Task: estimate the LDA result for Sc2RuCo3 [R-3m].
Answer: density of states within about 0.2 eV of the Fermi energy 1.303 states/eV per atom and maximum local spin moment 0.016 μ_B

Q: What does rVV10 give for SnMoS4 [Amm2]?
A: The density of states within about 0.2 eV of the Fermi energy is 0.469 states/eV per atom.

Task: estimate the LDA result for TaAl [Cmmm].
Answer: density of states within about 0.2 eV of the Fermi energy 0.351 states/eV per atom and ⟨vF⟩ 5.775 10⁵ m/s

Task: estimate the PBEsol+SOC result for Fe3N [P6322].
Answer: density of states within about 0.2 eV of the Fermi energy 0.796 states/eV per atom, maximum local spin moment 2.071 μ_B and maximum on-site orbital magnetic moment (absolute value) 0.044 μ_B
Experimentally, it has an ordered moment of 2.2 μB (powder, for Fe, 4.2 K, time-of-flight neutron diffraction).

Task: estimate the HSE06 result for rock salt TaO (lattice parameters set to TaC values).
Answer: density of states within about 0.2 eV of the Fermi energy 0.509 states/eV per atom and ⟨vF⟩ 9.710 10⁵ m/s

Task: estimate the HSE03 result for HfGe3Zr4N2 [Fmmm].
Answer: density of states within about 0.2 eV of the Fermi energy 0.598 states/eV per atom

Task: estimate the r²SCAN result for SrCdSi [P63/mmc].
Answer: density of states within about 0.2 eV of the Fermi energy 0.176 states/eV per atom

Task: estimate the r2SCAN+SOC result for ScHfSnN [P-3m1].
Answer: density of states within about 0.2 eV of the Fermi energy 0.316 states/eV per atom

Q: What does r²SCAN give for HfTiSi2 [Pmn21]?
A: The density of states within about 0.2 eV of the Fermi energy is 0.248 states/eV per atom.

Task: estimate the PBEsol+SOC result for Mg3Zr4Al [P4/mmm].
Answer: density of states within about 0.2 eV of the Fermi energy 0.786 states/eV per atom

Task: estimate the WC result for Ca3Mg [Pm-3m].
Answer: density of states within about 0.2 eV of the Fermi energy 1.233 states/eV per atom

Q: What does BEEF-vdW give for Ta5Cu [P4/mmm]?
A: The density of states within about 0.2 eV of the Fermi energy is 1.105 states/eV per atom.

Task: estimate the r2SCAN+rVV10 result for Ir5Au [P4/mmm].
Answer: density of states within about 0.2 eV of the Fermi energy 0.865 states/eV per atom

Task: estimate the SCAN result for Y2Ir2In [Immm] (+3% biaxial strain parallel to (100)).
Answer: density of states within about 0.2 eV of the Fermi energy 0.646 states/eV per atom

Task: estimate the r²SCAN result for W2MoPt [P4/mmm].
Answer: density of states within about 0.2 eV of the Fermi energy 0.729 states/eV per atom, isotropically averaged Drude plasma energy 7.362 eV, intraband plasma energy for polarisation parallel to the basal plane 7.466 eV, Drude plasma energy ħω_p along the c axis 7.150 eV, ρ0λ averaged over transport directions 6.230 10⁻¹⁶ Ω m² and basal-plane ρλ 6.038 10⁻¹⁶ Ω m²

Q: What does LDA give for PtCu3 [Cmmm]?
A: The density of states within about 0.2 eV of the Fermi energy is 0.330 states/eV per atom and the ⟨vF⟩ is 7.011 10⁵ m/s.

Q: What does TASK give for Pt3Ru3GeSi2 [P-62m]?
A: The density of states within about 0.2 eV of the Fermi energy is 0.717 states/eV per atom.

Q: What does OFR2 give for La2RhPd [Amm2]?
A: The density of states within about 0.2 eV of the Fermi energy is 0.601 states/eV per atom and the ⟨vF⟩ is 5.042 10⁵ m/s.

Q: What does GGA-PBEsol give for Nb3Mo3AlSn [R3]?
A: The density of states within about 0.2 eV of the Fermi energy is 0.695 states/eV per atom.

Q: What does HLE17 give for CdCuZn2 [P4/mmm] (on the lattice of AgCuZn2)?
A: The density of states within about 0.2 eV of the Fermi energy is 0.208 states/eV per atom.

Q: What does r²SCAN give for CrCo3 [Pm-3m]?
A: The density of states within about 0.2 eV of the Fermi energy is 1.359 states/eV per atom and the ⟨vF⟩ is 2.178 10⁵ m/s.

Q: What does LDA give for CdPbSnSe3 [P3m1] (lattice parameters set to MgPbSnSe3 values)?
A: The density of states within about 0.2 eV of the Fermi energy is 0.025 states/eV per atom.

Q: What does WC give for RhPt2Zn [Cmmm]?
A: The density of states within about 0.2 eV of the Fermi energy is 0.773 states/eV per atom and the ⟨vF⟩ is 5.098 10⁵ m/s.

Task: estimate the HSE06 result for BaEu4Y [P4/mmm] (remark: doubtful: it relaxed to a cell whose proportions differ from the given one's by over 8%).
Answer: density of states within about 0.2 eV of the Fermi energy 0.994 states/eV per atom, DOS spin polarization near EF 14.74 % and maximum local spin moment 7.237 μ_B

Q: What does r²SCAN give for Zr3Ti3MgSe2 [P-62m]?
A: The density of states within about 0.2 eV of the Fermi energy is 0.401 states/eV per atom.

Task: estimate the LDA result for Sc4As3S [Cmmm] (+2% biaxial strain parallel to (001)).
Answer: density of states within about 0.2 eV of the Fermi energy 0.243 states/eV per atom, total energy per atom referenced to zero strain 9.324 meV/atom and average in-plane normal stress (+ tensile, − compressive) 3.900 GPa

Q: What does GGA-PBEsol give for LaZrSi [P4/nmm]?
A: The density of states within about 0.2 eV of the Fermi energy is 1.241 states/eV per atom, the elastic stiffness c11 is 98.57 GPa, the elastic stiffness c12 is 59.84 GPa, the elastic stiffness c13 is 49.14 GPa, the elastic stiffness c33 is 116.9 GPa and the elastic stiffness c44 is -10.27 GPa.

Task: estimate the r²SCAN result for Ga2AlPSb2 [P3m1] (+1% biaxial strain parallel to (10-10)).
Answer: density of states within about 0.2 eV of the Fermi energy 0.027 states/eV per atom, total energy per atom referenced to zero strain 2.072 meV/atom and average in-plane normal stress (+ tensile, − compressive) 1.255 GPa

Task: estimate the rMS-RPBEl result for BaSrAu4 [P6/mmm].
Answer: density of states within about 0.2 eV of the Fermi energy 0.318 states/eV per atom

Task: estimate the HISS result for Cu3AlNi2 [P3m1] (lattice parameters set to Ru3AlNi2 values).
Answer: density of states within about 0.2 eV of the Fermi energy 0.255 states/eV per atom, DOS spin polarization near EF -1.95 % and maximum local spin moment 1.291 μ_B

Q: What does HSEsol+SOC give for Hf4GaSi [I422]?
A: The density of states within about 0.2 eV of the Fermi energy is 0.443 states/eV per atom.

Q: What does WC give for In4LaY [F-43m]?
A: The density of states within about 0.2 eV of the Fermi energy is 0.582 states/eV per atom, the Voigt–Reuss–Hill shear modulus is 33.25 GPa, the modulus of elasticity (Hill average) is 85.31 GPa, the elastic stiffness c11 is 114.6 GPa, the elastic stiffness c12 is 40.85 GPa and the elastic stiffness c44 is 31.04 GPa.